Simulation summary

crystal; symmetry; case; theory; remark; result; experiment
AgAlSiS₄; I4̄, No. 82; biaxially strained by +1% in the (001) plane; PBEsol; -; "lowest zone-center optical phonon frequency (negative if imaginary) 64.07 1/cm; ⟨ε∞⟩ 5.698; orientationally averaged refractive index in the long-wavelength limit 2.387; linear birefringence (e-ray index minus o-ray index) -0.017"; -
NaGeP; R3m; -; PET-OMat-S (machine-learned potential); -; "lowest zone-center optical phonon frequency (negative if imaginary) 102.1 1/cm; isotropic average of the lattice thermal conductivity tensor at 300 K 5.752 W/(m K); basal-plane (⊥ c) lattice thermal conductivity at T = 300 K 7.682 W/(m K); c-axis lattice thermal conductivity at 300 K 1.893 W/(m K); Tr(κL)/3 at 300 K with zero isotopic mass variance 6.038 W/(m K)"; -
NaInSnF₆; P312, No. 149; +1% biaxial strain in (0001), no Poisson relaxation; HSE06; -; lowest zone-center optical phonon frequency (negative if imaginary) 44.06 1/cm; -
cadmium cyanamide; I4̄2d, No. 122; biaxially strained by -1.5% in the (100) plane; r2SCAN; -; lowest zone-center optical phonon frequency (negative if imaginary) 23.15 1/cm; -
Sc₃Ag₂Zn; P4/mmm, No. 123; -; MACE-MPA-0 (machine-learned potential); -; lowest zone-center optical phonon frequency (negative if imaginary) 76.91 1/cm; -
CaZnCuGe₂; I4̄m2, No. 119; -; SevenNet-0 (machine-learned potential); -; lowest zone-center optical phonon frequency (negative if imaginary) -38.10 1/cm; -
ScNbMoGa; P4mm, No. 99; biaxially strained by -0.5% in the (110) plane; HSE06; -; lowest zone-center optical phonon frequency (negative if imaginary) 92.63 1/cm; -
MoNi₂Al; P4/mmm, No. 123; -; BEEF-vdW; -; lowest zone-center optical phonon frequency (negative if imaginary) 155.6 1/cm; -
hexagonal cadmium telluride; -; -; optB88-vdW; -; lowest zone-center optical phonon frequency (negative if imaginary) 26.74 1/cm; -
Pt₉CdIn₂; P3̄m1, No. 164; -; HSE06; -; lowest zone-center optical phonon frequency (negative if imaginary) 63.99 1/cm; -
LaTaO4; Cmc21; -; PBEsol; -; "lowest zone-center optical phonon frequency (negative if imaginary) 55.46 1/cm; ⟨ε∞⟩ 5.151; orientationally averaged refractive index in the long-wavelength limit 2.270"; LaTaO4 (monoclinic P21/c): electronic permittivity = 4.63 (ceramic, 300 K, infrared reflectivity fit)
VNbP₂; P3̄m1, No. 164; -; PBEsol; -; "lowest zone-center optical phonon frequency (negative if imaginary) 231.2 1/cm; basal-plane ρe-ph at 300 K 31.69 μΩ·cm; c-axis ρe-ph at 300 K 26.83 μΩ·cm; electron-phonon coupling constant λ 0.285; electron mean free path at 300 K 5.892 nm"; -
Hf₄ZnAlN₂; P6̄m2, No. 187; -; SevenNet-0 (machine-learned potential); -; lowest zone-center optical phonon frequency (negative if imaginary) 38.86 1/cm; -
Cu₅Ga; Cmmm, No. 65; biaxially strained by +2% in the (001) plane; r2SCAN; -; lowest zone-center optical phonon frequency (negative if imaginary) 125.3 1/cm; -
ZrRhCoAl; F4̄3m, No. 216; -; PBEsol; not the ground state; lowest zone-center optical phonon frequency (negative if imaginary) 171.3 1/cm; -
VSnPtSe₆; Cm, No. 8; -; r²SCAN+D3(BJ); -; lowest zone-center optical phonon frequency (negative if imaginary) 56.59 1/cm; -